Crystal; Symmetry; System; Theory; Remark; Atomic volume [Å³ per atom]; experimental value
Sn3SiO8; Cmmm; -; PBE; -; 11; -
In6GaSb7; R3m, no. 160; (0001) biaxial strain, ε = +1.6%; PET-OMAD-S (machine-learned potential); -; 35; -
NiCoCu4Al6; P2/m, no. 10; -; SevenNet-l3i5 (machine-learned potential); -; 13; -
Ni3CuAl4; P4/mmm; +3% uniaxial strain along [001]; PET-OMat-S (machine-learned potential); -; 12; -
SiO2 (silicon dioxide); Pna2_1, no. 33; -; Tersoff (force field); -; 16; SiO2 (P3221): volume 12.57 Å³/atom (diffraction)
ZnTe (zinc telluride); P6_422, no. 181; (0001) biaxial strain, ε = +2.25%; bond-order (force field); doubtful: it relaxed to a cell whose proportions differ from the given one's by over 8%; 25; unstrained ZnTe (F-43m): volume 28.22 Å³/atom (diffraction)
CsCl-type nickel monoaluminide; -; at a pressure of 4.5 GPa; LDA; -; 11; NiAl (Pm-3m) at ambient pressure: volume 11.96 Å³/atom (diffraction)
BAs (boron arsenide); P6_3/mmc, no. 194; -; LDA; -; 18; BAs (F-43m): volume 13.63 Å³/atom (diffraction)
Co3InPbS2; R-3m; -1.5% biaxial strain in the (0001) plane; PBEsol; -; 15; -
WMoN2; P-6m2; +1% biaxial strain in the (0001) plane; PBE; -; 10; -
L12 Pt3Ge; -; -; SCAN; -; 15; -
WTiO4; P-6m2, no. 187; -; vdW-DF-C09; -; 11; -
Zr5SiN8; F-43m, no. 216; -; LDA; -; 12; -
Hf2Zr2C3P; R-3m, no. 166; -; PET-MAD-S 1.6 (machine-learned potential); -; 14; -
Zr2Nb2WRe; C2/m, no. 12; -; SevenNet-l3i5 (machine-learned potential); -; 19; -
trigonal LN; -; uniaxial [1-100] strain of -2%; r2SCAN; -; 10; unstrained LiNbO3 (R3c): volume 10.55 Å³/atom (diffraction)
AgCrSe2 (silver chromium diselenide); R3m, no. 160; spins antiparallel between neighbouring (0001) planes; PBEsol; -; 20; AgCrSe2 (R3m): volume 20.74 Å³/atom (300 K, diffraction)
Ga4As3F3; C2, no. 5; -; PET-MAD-S 1.6 (machine-learned potential); -; 19; -
Ba2Ag2CTe; P-6m2, no. 187; -; PBEsol; -; 26; -
InGaO3; Cm, no. 8; (100) biaxial strain, ε = -1.5%; PBE; -; 12; unstrained InGaO3 (P63/mmc): volume 11.42 Å³/atom (diffraction)
Zr2SiN4; Imma; -; PBEsol; -; 12; -
Sn4Se5S3; Cm, no. 8; (010) biaxial strain, ε = -1%; PET-MAD-S 1.6 (machine-learned potential); -; 25; -
TiIr3O8; P2/m, no. 10; uniaxial [001] strain of +2%; SevenNet-0 (machine-learned potential); -; 11; -
Pb2SnTiO6; R3m, no. 160; -; PBE; -; 14; -
Pd3Au2CuSn6; P-3m1, no. 164; -; PET-OMat-S (machine-learned potential); -; 21; -
Mg2ZnO3; P-6m2, no. 187; -; PBEsol; -; 11; -
MoReS2Te2; P-6m2, no. 187; -; rev-vdW-DF2; -; 21; -
LaFe4Sb12; Im-3, no. 204; -; PBE; -; 23; -
β-Ga2O3; C2/m; -; PET-OMAD-S (machine-learned potential); -; 11; volume 10.44 Å³/atom (273 K, diffraction)
PtPdSi; Amm2; -; PBEsol; -; 14; -
HfZrO4; C2/m; +1% biaxial strain in the (010) plane; PBE; -; 11; -
MgBi2O5; Cmcm; -; PBEsol; -; 16; -